TiNbCN (space group I4₁md, #109) / DFT (PBE) / energy of formation -1.24 eV/atom
TaRuN (space group P4/nmm) / DFT (PBEsol) / density of states within about 0.2 eV of the Fermi level 0.691 states/eV per atom / shear modulus (Hill average) 170.3 GPa / Young's modulus (Hill average) 433.9 GPa / elastic constant C11 562.3 GPa / elastic constant C12 271.6 GPa / elastic constant C13 192.8 GPa
Mg₈Pb₃Ge (space group Pm-3m, #221) / DFT (PBEsol) / bulk modulus 42 GPa
xenotime yttrium phosphate (space group I4₁/amd, #141) / rSCAN / mean electron mass 1.55 m_e
SrGaSiH (space group P3m1, #156) / DFT (PBE) / mean electron mass 0.27 m_e
arsenopyrite iron arsenic sulfide / DFT (PBEsol) / shear modulus (Hill average) 130.2 GPa / Young's modulus (Hill average) 309.3 GPa / Poisson's ratio (Hill average) 0.188 / longitudinal speed of sound in a polycrystal 7.222 km/s / transverse speed of sound in a polycrystal 4.479 km/s
TiMoN₂ (space group P-6m2, #187) / DFT (PBEsol) / lattice constant a 2.839 Å / lattice constant c 5.525 Å / density 7.399 g/cm³ / mean distance to the nearest neighbour 2.135 Å
B2 RuTi (space group Pm-3m, #221) / DFT (PBEsol) / density of states within about 0.4 eV of the Fermi level 0.285 states/eV per atom
AlB2-type yttrium diboride (space group P6/mmm, #191), at 12 GPa / DFT (PBEsol) / elastic constant C13 123.3 GPa / elastic constant C33 418.1 GPa / elastic constant C44 202.2 GPa / Poisson's ratio (Hill average) 0.167 / longitudinal speed of sound in a polycrystal 9.138 km/s / transverse speed of sound in a polycrystal 5.778 km/s
ZB gallium arsenide / DFT (PBEsol) / lattice constant a 5.664 Å / density 5.287 g/cm³ / mean distance to the nearest neighbour 2.453 Å / shortest distance from Ga to its first shell of neighbours 2.453 Å / longest distance from Ga to its first shell of neighbours 2.453 Å; vs observed: a = 5.65 Å (300 K), density = 5.316 g/cm³ (zincblende, 300 K)
antifluorite potassium sulfide, at 6 GPa / DFT (PBE) / volume 28.0 Å³/atom; vs observed: K2S (Fm-3m) at ambient pressure: volume = 33.65 Å³/atom (diffraction)
K2PtBr4 (space group P4/mmm), +2% biaxial strain in the (001) plane, other dimensions held / LAK (remark: doubtful) / hole mass (harmonic mean over directions) 2.374 m_e
zinc oxide (space group F-43m, #216), +2% biaxial strain in the (001) plane / PET-OMAD-S+D3(BJ) (machine-learned potential) / volume 11.7 Å³/atom; vs observed: unstrained ZnO (P63mc): volume = 11.90 Å³/atom (293 K, diffraction)
kotulskite (palladium monotelluride), -1.5% biaxial strain in the (0001) plane / WC / calculated band gap 0.00 eV; vs observed: unstrained PdTe (NiAs type, P63/mmc): band gap = 0 eV (a metal, no gap)
Ta₃MoC₂ (space group P3m1, #156) / DFT (PBEsol) / lowest optical phonon at the zone centre (negative if imaginary) 74.93 cm⁻¹ / resistivity from phonons at 300 K (in the basal plane) 18.02 μΩ cm / resistivity from phonons at 300 K (along c) 15.17 μΩ cm / electron-phonon coupling constant λ 0.275 / electrons' mean free path at 300 K 10.99 nm
SrGaGeH (space group P3m1, #156), +1.5% biaxial strain in the (0001) plane / DFT (PBEsol) / shear modulus (Hill average) 40.11 GPa / Young's modulus (Hill average) 93.34 GPa / elastic constant C11 124.4 GPa / elastic constant C12 22.79 GPa / elastic constant C13 20.90 GPa / elastic constant C33 61.13 GPa
anti-CdI2-type tantalum hemicarbide, +2% uniaxial strain along [0001] / DFT (r2SCAN) (remark: doubtful) / mean Fermi velocity 4.381 10⁵ m/s
BeMoO4 (space group F-43m) / PET-OMat-S (machine-learned potential) (remark: without LO-TO splitting) / top optical phonon 987 cm-1
TiVCN (space group P3m1, #156) / AM05 / calculated band gap 0.00 eV
c-boron nitride, -2.4% uniaxial strain along [110] / GW (G0W0@PBE) / calculated smallest direct gap 10.65 eV; vs observed: BN (hexagonal (layered), P63/mmc): smallest direct gap = 6.42 eV (film, 300 K, photocurrent excitation spectroscopy)
Sr₂PI (space group R-3m, #166) / DFT (PBEsol) / bulk modulus 32 GPa
titanium nitride (space group Fm-3m, #225), on the lattice of TiC / DFT (PBEsol) / phonon-limited resistivity at 300 K 20.3 μΩ cm; vs observed: unstrained TiN (face-centred cubic, Fm-3m): resistivity = 25 μΩ cm (298 K)
ZnIn₂ (space group Fm-3m, #225) / DFT (PBEsol) / density 7.125 g/cm³ / mean distance to the nearest neighbour 2.816 Å / lattice constant a 6.503 Å / mean distance from the Zn site to its 8 nearest neighbours 2.816 Å
TiMo₂B₆ (space group R-3m, #166) / DFT (PBEsol) / energy of formation -0.63 eV/atom